| compound | symmetry | method | V/N [Å³/atom] | expt. |
|---|---|---|---|---|
| TlZr3N2 | P6_3/mmc | r²SCAN | 15.7 | - |
| Mg6Se5S | C2/m | r²SCAN | 20.0 | - |
| LaRhAl6 | P4/mmm | r2SCAN+rVV10 | 19.1 | - |
| BaAg3Al5 | Cmcm | revTPSS | 20.6 | - |
| CdTe | R3m | HSE06 | 35.3 | CdTe (F-43m): volume 34.01 Å³/atom (diffraction) |
| ZnAlAsSe | Pmn2_1 | r2SCAN+rVV10 | 22.6 | - |
| CaCu | P2_1/m | r²SCAN | 23.6 | - |
| SrO | P63/mmc | r2SCANh | 20.2 | SrO (Fm-3m): volume 17.19 Å³/atom (298 K, diffraction) |
| Cu2GaAlTe2S2 | C2 | HSE06 | 23.0 | - |
| HfCuSiAs | P4/nmm | rev-vdW-DF2 | 15.9 | - |
| zircon-type LuVO4 | I41/amd | r2SCANh | 12.7 | volume 12.80 Å³/atom (298 K, diffraction) |
| NbNiAs | Pnma | r²SCAN | 14.1 | - |
| Li2SrAg2 | I4/mmm | r²SCAN | 23.5 | - |
| ThAgSn2 | I4/mmm | r2SCAN+rVV10 | 25.1 | - |
| SrCd4O5 | I4/m | r²SCAN | 13.8 | - |
| Ba3W2O9 | R-3c | r²SCAN | 14.9 | volume 14.80 Å³/atom (diffraction) |
| TiWB2 | Amm2 | r²SCAN | 10.2 | - |
| HfSe2S | P-1 | rev-vdW-DF2 | 22.2 | - |
| cubic spinel Ge3N4 | - | r2SCAN+rVV10 | 9.8 | - |
| YPd5Hg2 | I4/mmm | r²SCAN | 17.5 | - |
| MgBe2Te3 | Cc | r2SCAN+rVV10 | 25.8 | - |
| Ti3MoAl2 | P-3m1 | r²SCAN | 15.9 | - |
| Ge3P4 | P-43m | r²SCAN | 20.4 | - |
| Cr2GaC | P63/mmc | r²SCAN | 11.9 | - |